Computed values

zinc-blende InP [F-43m], +2.4% uniaxial strain along [001] | GGA-PBEsol (remark: without LO-TO splitting) | highest Γ-point phonon frequency 296 cm-1; vs experiment: unstrained InP (zinc blende, F-43m): highest zone-centre phonon 302 cm⁻¹ (confocal micro-Raman)